Calculated properties

Within LDA (VWN), FeAl (iron monoaluminide) [Pm3̄m] is found to have an average DOS within approximately ±0.2 eV of the Fermi level of 1.089 states/eV per atom, a mean magnitude of the group velocity on the Fermi surface of 3.217 10⁵ m/s, a spin polarization near E_F of -65.23 % and a largest atomic spin magnetic moment of 0.682 μ_B. In the lab, it shows an ordered moment of 0 μB (for Fe).
Within PBE+D3, the (11-20) surface of SrMgCuSb2 [P3m1] (8.9 Å film) (remark: doubtful) is found to have an average DOS within approximately ±0.2 eV of the Fermi level of 0.222 states/eV per atom.
The (11-20) surface of AgInSn [P3m1] (5.1 Å film) was studied in PBEsol, where its average DOS within approximately ±0.2 eV of the Fermi level equals 0.519 states/eV per atom.
Within r2SCAN, the (111) surface plane of Ir₂P (diiridium phosphide) [Fm3̄m] (12.9 Å thick) is found to have an average DOS within approximately ±0.2 eV of the Fermi level of 0.379 states/eV per atom.